crystal  space group  case  theory  remark  result  measured
hcp tantalum  -  -  GGA-PBEsol  -  mean density of states in a window of roughly ±0.2 eV centred on E_F 1.253 states/eV per atom; ⟨v_F⟩ 5.053 10⁵ m/s; energy relative to bcc 295.0 meV atom⁻¹  -
Na9Sn4  Cmcm  +3% biaxial strain in the (001) plane  r²SCAN  -  mean density of states in a window of roughly ±0.4 eV centred on E_F 0.293 states/eV per atom; energy relative to the unstrained structure 8.617 meV atom⁻¹; mean in-plane normal stress in the tension-positive convention 1.539 GPa  -
Ge5Si  Imm2  uniaxial strain ∥ [100]: -2%  PET-MAD-S 1.6 (machine-learned potential)  without LO-TO splitting  ω_max(Γ) 391 1/cm  -
Si5Ge3Sn2  R3m  uniaxial strain ∥ [0001]: -1.2%  optB86b-vdW  -  mean density of states in a window of roughly ±0.2 eV centred on E_F 0.038 states/eV per atom  -
CaCu5-type Pt5Nd  -  uniaxial strain ∥ [0001]: +1%  SevenNet-l3i5 (machine-learned potential)  -  volume per atom 19 Å³ per atom  unstrained Pt5Nd (P6/mmm): volume 18.12 Å³/atom (diffraction)
AlGaCu2O4  P-3m1  uniaxial ε_[11-20] = +1%, ε_⊥ = 0  GGA-PBEsol  -  energy relative to the unstrained structure 0.729 meV atom⁻¹; uniaxial tensile stress (negative in compression) 2.607 GPa  -
lithium metasilicate  Cmc21  (100) in-plane biaxial strain of -0.8%  DFT-LDA  -  volume per atom 9 Å³ per atom  unstrained Li2SiO3 (Cmc21): volume 9.84 Å³/atom (diffraction)
CdZn3S2SeTe  Cm  (001) in-plane biaxial strain of +1.5%  r²SCAN  -  a-axis length 13.59 Å; b lattice parameter 8.244 Å; cell length c 9.716 Å; mass per unit volume 4.943 g cm⁻³; average nearest-neighbour interatomic distance 2.440 Å; minimum first-shell distance around Te 2.589 Å  -
HfGeSi4N8  I-4  -  GFN1-xTB (tight binding)  -  computed electronic band gap 2.2 eV  -
In3AsSb2  I-4m2  -  DFT-LDA  doubtful  C44 28.83 GPa; ν_H 0.312; calculated Vickers hardness (empirical relation) 3.255 GPa; speed of sound (longitudinal, polycrystalline) 3.686 km/s; transverse sound velocity v_t of the polycrystalline aggregate 1.926 km/s; elastic Debye temperature θ_D 203.0 K  -
zirconium titanate  P2/c  (010) in-plane biaxial strain of +1%  GGA-PBEsol  -  volume per atom 13 Å³ per atom  -
FeCoNi  Pmm2  -  r²SCAN  -  net spin moment 1.8 μB/atom  Fe0.333Co0.333Ni0.333 (alloy, Fm-3m): saturation moment per atom 1.702 μB (5 K, SQUID magnetometry)
BiSbSe2Te  R3m  -  MACE-MPA-0+D3(BJ) (machine-learned potential)  -  G_H 16.28 GPa; Young's modulus E in the Hill approximation 42.61 GPa; C11 68.69 GPa; C12 28.23 GPa; C13 26.56 GPa; C33 43.46 GPa  -
CuK2Sb  Cmcm  (001) in-plane biaxial strain of -1%  GGA-PBE  -  conduction-band effective mass 0.43 m_e  -
scandium niobate  P-4m2  P = 5 GPa  GW (G0W0@PBE)  -  computed direct gap E_g,dir 3.299 eV  ScNbO4 (monoclinic wolframite-type, P2/c) at ambient pressure: band gap 4.8 eV (powder, UV-vis diffuse reflectance)
Sn2TiZrSe8  -  2D form  DFT-LDA  -  E_vac − E_CBM 5.6 eV  -
AlCu2Ag  R3m  P = 6 GPa  r²SCAN  -  mean density of states in a window of roughly ±0.2 eV centred on E_F 0.253 states/eV per atom  -
SnZnPd2La2  Pc  (100) in-plane biaxial strain of +1.2%  r²SCAN  -  mean density of states in a window of roughly ±0.4 eV centred on E_F 0.612 states/eV per atom; energy relative to the unstrained structure 1.584 meV atom⁻¹; mean in-plane normal stress in the tension-positive convention 0.826 GPa  -
ZrHfN2  P-6m2  (0001) in-plane biaxial strain of +1.6%  GGA-PBE  -  volume per atom 12 Å³ per atom  -
TiSiC2  P3m1  -  r²SCAN  -  computed electronic band gap 0.9 eV  -
NiPd3Ge4  Pm  P = 10 GPa  RPBE  -  volume per atom 15 Å³ per atom  -
moissanite-6H (silicon carbide)  -  initial structure: P63mc, variant 1  PET-MAD-S 1.6 (machine-learned potential)  -  E − E(R3m) -1.76 meV atom⁻¹  -
Co2RuIr  P4/mmm  -  GGA-PBE  -  mass per unit volume 13.76 g cm⁻³; average nearest-neighbour interatomic distance 2.585 Å; a-axis length 3.716 Å; cell length c 3.595 Å; average Ir-site bond length (12 nearest neighbors) 2.599 Å  -
CuAu2  P63/mmc  -  PET-OMat-S (machine-learned potential)  -  volume per atom 16 Å³ per atom  -
CdZnMg4O6  Pm  (001) in-plane biaxial strain of +1%  MACE-MPA-0 (machine-learned potential)  -  energy relative to the unstrained structure 1.970 meV atom⁻¹; mean in-plane normal stress in the tension-positive convention 2.977 GPa  -
MoWSSe3  P3m1  uniaxial strain ∥ [11-20]: -0.8%  GFN1-xTB (tight binding)  -  energy relative to the unstrained structure 0.584 meV atom⁻¹; uniaxial tensile stress (negative in compression) -1.263 GPa  -
Ti2Si3C5  P3m1  -  GGA-PBEsol  doubtful  static dielectric constant κ 18  -
CdCaCl4  P2/m  -  PBE+D3(BJ)  -  G_H 9.05 GPa; Young's modulus E in the Hill approximation 23.25 GPa; ν_H 0.285  -
hafnia  -  2D form, both in-plane lattice constants changed by +1.2%  PET-MAD-S 1.6 (machine-learned potential)  -  energy relative to the unstrained structure 5.487 meV atom⁻¹; average in-plane stress σ_2D (+ tensile, − compressive) 2.369 N/m  -
Nb2TaC3  P-6m2  (0001) in-plane biaxial strain of -1.2%  PET-MAD-S 1.6 (machine-learned potential)  -  volume per atom 13 Å³ per atom  -
AlInPSb  R3m  uniaxial strain ∥ [11-20]: +1%  MACE-MPA-0+D3(BJ) (machine-learned potential)  -  minimum optical phonon frequency ω_min at the Γ point (imaginary modes negative) 49.01 1/cm  -
CuInO  Aem2  -  SevenNet-0 (machine-learned potential)  without LO-TO splitting  ω_max(Γ) 674 1/cm  -